DFT results

We ran PET-OMat-S (machine-learned potential) on Ag₃Pt₄ [I4/mmm] and found that its volume is 16.4 Å³ per atom.
We ran r2SCAN+D3(BJ) on Zr3SeS5 [R3] (+1% biaxial strain in the (0001) plane) and found that its energy relative to the unstrained cell is 2.302 meV/atom and its mean in-plane stress, positive in tension is 1.557 GPa.
Experimentally, SrAl2O4 (P21) has an optical gap of 6.5 eV (onset of fundamental absorption in VUV spectra). When strontium monoaluminate [Fd3̄m] is calculated with r2SCAN+rVV10, the calculated smallest direct gap is 4.414 eV.
Experimentally, CS2 (Cmce) has a = 6.344, b = 5.524, c = 8.997 Å (single crystal, 143 K, single-crystal X-ray diffraction, on the paper's own axes). Experimentally, CS2 (Cmce) at ambient pressure has a density of 1.554 g/cm³. When CS2 [Cmce] (at 6 GPa) is calculated with HSE06+D3, the lattice constant a is 5.469 Å, the lattice constant b is 4.898 Å, the lattice constant c is 8.501 Å, the density is 2.220 g/cm³, the mean distance to the nearest neighbour is 1.537 Å and the shortest distance from C to its first shell of neighbours is 1.537 Å.
When GaGe₂Sb [I4̄2d] (at 6 GPa) is calculated with r²SCAN, the lattice constant a is 5.752 Å, the lattice constant c is 11.56 Å, the density is 5.848 g/cm³, the mean distance to the nearest neighbour is 2.448 Å, the shortest distance from Sb to its first shell of neighbours is 2.600 Å and the longest distance from Sb to its first shell of neighbours is 2.600 Å.
We ran LDA on B19 AuTi [Pmma] (ε_biax = +1.5% in the (001) plane, all other strains zero) and found that its net moment is 0.24 μB per atom.
When Cs2SI4Br2 [I4/mmm] is calculated with GGA-PBEsol (remark: doubtful: the gap is so narrow that the bands may be inverted), the mean electron mass is 0.22 electron masses.
When Ta3Mo5 [Cmmm] is calculated with GGA-PBEsol, the energy of formation is -0.16 eV per atom.
We ran MACE-MPA-0 (machine-learned potential) on LuRb₂S₄Sc [P2/m] and found that its volume is 25.6 Å³ per atom.
We ran rev-vdW-DF2 on HfSe₂Te₂Ti [P3̄m1] and found that its lowest optical phonon at the zone centre (negative if imaginary) is 34.91 cm⁻¹.
When LiNbO3 (R3c) is measured, the optical gap is 3.8 eV (optical absorption). We ran LAK on ferroelectric LiNbO3 [R3c] and found that its calculated band gap is 3.91 eV.
When Sr2Zn2OSe2F2 [I4/mmm] is calculated with r²SCAN, the lowest optical phonon at the zone centre (negative if imaginary) is -34.05 cm⁻¹, the mean electronic relative permittivity is 4.710, the long-wavelength refractive index (mean over directions) is 2.170 and the birefringence (extraordinary less ordinary index) is -0.217.
We ran LDA on hcp Ag [P63/mmc] (-1% biaxial strain in the (11-20) plane) (remark: without LO-TO splitting) and found that its top optical phonon is 204 cm⁻¹.
When Ag₂F₆HgMg [R3] (keeping the Na₂MgHgF₆ lattice) is calculated with HSE, the calculated band gap is 3.07 eV.
When Cu₃Pt₂Rh [P4/mmm] is calculated with HSE, the energy of formation is -0.08 eV per atom.
We ran BEEF-vdW on As₂CaCu₂ [P3̄m1] and found that its energy of formation is -0.39 eV per atom.
We ran HSE on AgCaMgY [F4̄3m] (under uniaxial strain of +2.4% in the [110] direction) and found that its calculated band gap is 0.00 eV.
We ran r²SCAN on Al₂BiKO₆ [R3] (at 8 GPa) and found that its volume is 10.5 Å³ per atom.
When CoZr₂ [I4/mmm] (keeping the Ti₂Co lattice) is calculated with LDA, the density of states within about 0.2 eV of the Fermi level is 0.840 states/eV per atom and the mean Fermi velocity is 3.896 10⁵ m/s.
When Al₂O₆SnZn [R3] is calculated with GGA-PBEsol, the energy of formation is -2.31 eV per atom.
We ran PET-OMAD-S (machine-learned potential) on Ca3Zn2Ga [P4/mmm] (-0.5% biaxial strain in the (100) plane) and found that its energy relative to the unstrained cell is 0.190 meV/atom and its mean in-plane stress, positive in tension is -0.262 GPa.
When AlNb [Cmmm] is calculated with HSE12, the density of states within about 0.2 eV of the Fermi level is 0.300 states/eV per atom and the mean Fermi velocity is 7.036 10⁵ m/s.
We ran vdW-DF-cx on HfTi₃Zn₂ [P4mm] and found that its density of states within about 0.2 eV of the Fermi level is 0.964 states/eV per atom.
We ran PET-MAD-S 1.6+D3(BJ) (machine-learned potential) on Ba₂Cl₂FH [P4̄m2] and found that its lowest optical phonon at the zone centre (negative if imaginary) is 82.04 cm⁻¹.